- SnSi3 (space group P3m1), (11-20) surface, 6.1 Å film, hydrogen-capped: PBE VBM depth below vacuum 5.13 eV
- ordered Zr$_{0.5}$Ti$_{0.5}$W$_{6}$ (space group Cmmm): PW91 (remark: doubtful: it includes the strain energy of another functional's geometry) E$_{form}$ 0.01 eV per atom
- SnSi$_{2}$CGe$_{2}$ (space group Imm2), (100) surface, 3.8 Å thick film: PBEsol VBM depth below vacuum 4.86 eV
- Li$_{2}$CuO$_{2}$ (dilithium cuprate) (space group Immm), O-site F, F doping level: 10%: PBE0 (remark: doubtful) calculated widest band gap in the vicinity of the Fermi level 1.612 eV
- H$_{4}$FeMnO$_{4}$ (space group P2/m), Mn-site Al, 1-in-4 replacement: r²SCAN+rVV10 (remark: not the ground state) cell spin magnetic moment 30.07 μB, highest spin magnetic moment among all atomic sites 4.254 μB
- PbCdSSe (space group R3m), (11-20) surface, 10.6 Å film: rev-vdW-DF2 electron affinity 3.84 eV
- ordered GeS$_{0.5}$Se$_{0.5}$ (space group Pmc2$_{1}$), two-dimensional (2D) nanosheet, 2-layer stack: HSE06@PBE (remark: doubtful) electron affinity 3.35 eV
- Sb$_{2}$STe$_{2}$ (space group P1), Sb-site Bi (site 4 of 6), 1-in-12 replacement: PBE+D3 energy of substitution -0.21 eV
- Mg (space group Fm-3m), (311) surface, 8.1 Å film: WC (remark: doubtful: it includes the strain energy of another functional's geometry) surface energy per unit area 0.78 J/m2; vs measured: Mg (P63/mmc): mean surface energy = 0.79 J/m²
- NaCoO2 (space group Pmmn), (010) surface, 4.3 Å film: PBEsol mean distance to the closest neighbouring atom 2.002 Å, film thickness t from the outermost nuclear positions 2.528 Å, shortest interatomic distance 1.866 Å
- MoPBr (space group P6$_{3}$mc), two-dimensional (2D) nanosheet, thickness 1 layer: r²SCAN+D3(BJ)-ATM (remark: doubtful) VBM depth below vacuum 6.24 eV
- ordered Mg$_{0.5}$Zn$_{0.5}$O (space group P3m1), (11$\bar{2}$0) surface, 9.8 Å thick film: HSE06@PBE electron affinity 3.38 eV
- CaLaSn (space group P6$_{3}$/mmc), neutral missing La atom, supercell size: 36 atoms: PBE average displacement of first-nearest-neighbor atoms away from the defect site -0.067 Å, largest host-atom relaxation distance 0.530 Å
- TaNb5N6 (space group Cm), Mo substituting for Nb (site 1 of 5), 1 in 15: PBEsol electronic DOS in a window of about ±0.4 eV centered on the Fermi energy 0.194 states/eV per atom
- Ti$_{3}$Fe$_{5}$ (space group Im$\bar{3}$m): EAM (force field) bulk modulus K 153 GPa
- rock-salt tantalum(IV) carbide: PBE lattice constant a 4.474 Å; vs measured: a = 4.455 Å
- TiMoTe3Se, sheet: LDA WF 5.06 eV
- ordered In$_{0.5}$Al$_{0.5}$N (space group P3m1), In-site Sn (site 3 of 3), 1-in-9 replacement: MACE-MPA-0+D3(BJ) (machine-learned potential) energy of substitution -0.10 eV
- TaVN2 (space group Imm2), (100) surface, 8.5 Å film: PBE WF 3.86 eV
- cubic disilver oxide (space group Pn$\bar{3}$m), (111) surface, 8.2 Å thick film: PET-MAD-S 1.6 (machine-learned potential) surface energy per unit area 0.66 J/m2
- VSnS$_{4}$ (space group P2/m), two-dimensional (2D) nanosheet, thickness 1 layer: PBE+D3(BJ) E$_{form}$ -0.54 eV per atom
- hcp Al (space group P63/mmc), (10-10) surface, 12.4 Å film: PBEsol (remark: doubtful: it includes the strain energy of another functional's geometry) surface energy per unit area 1.00 J/m2; vs measured: Al (Fm-3m): mean surface energy = 1.14 J/m² (in ultra high vacuum or helium)
- Ta$_{4}$Nb$_{2}$CN$_{5}$ (space group Pm): PBE electronic DOS in a window of about ±0.4 eV centered on the Fermi energy 0.142 states/eV per atom
- anatase titanium(IV) oxide (space group I4$_{1}$/amd), (110) surface, 4.0 Å thick film: Buckingham (force field) surface energy per unit area 2.25 J/m2; vs measured: TiO2 (anatase, I41/amd): mean surface energy = 0.74 J/m² (anhydrous surface)
- Pt$_{4}$InSb (space group C2/m), (010) surface, 5.9 Å thick film: RPBE WF 4.61 eV
- LuNbSe$_{4}$ (space group P$\bar{6}$m2), Nb-site Ti, doped at 1 in 4, biaxially strained by -1% in the (0001) plane: vdW-DF-cx electronic DOS in a window of about ±0.4 eV centered on the Fermi energy 0.749 states/eV per atom, highest spin magnetic moment among all atomic sites 0.001 μB
- Zr$_{5}$Ge$_{3}$ (space group P6$_{3}$/mcm), Ge-site Ga, Ga doping level: 16.7%: PBE lattice constant a 8.092 Å, unit-cell parameter c 5.638 Å, average distance from the impurity site to the 11 nearest atoms 2.973 Å, ΔV$_{atom}$/V$_{atom}$ 0.443 %
- Li$_{2}$Pd$_{4}$BiAsO$_{8}$ (space group P4mm): SevenNet-0 (machine-learned potential) bulk modulus K 56 GPa
- zinc-blende aluminium arsenide, (110) surface, 14.2 Å thick film: SCAN (remark: doubtful: it includes the strain energy of another functional's geometry) surface energy per unit area 0.87 J/m2
- Sc$_{2}$Y (space group R$\bar{3}$m): PBEsol lattice constant a 3.348 Å, unit-cell parameter c 23.88 Å, density ρ 3.843 g/cm3, mean distance to the closest neighbouring atom 3.219 Å, shortest interatomic distance 3.156 Å
- ordered Hf$_{0.5}$Zr$_{0.5}$N (space group P$\bar{6}$m2): PET-MAD-S 1.6 (machine-learned potential) bulk modulus K 224 GPa
- FeCoNi$_{2}$ (space group P4mm): PBEsol E$_{form}$ -0.01 eV per atom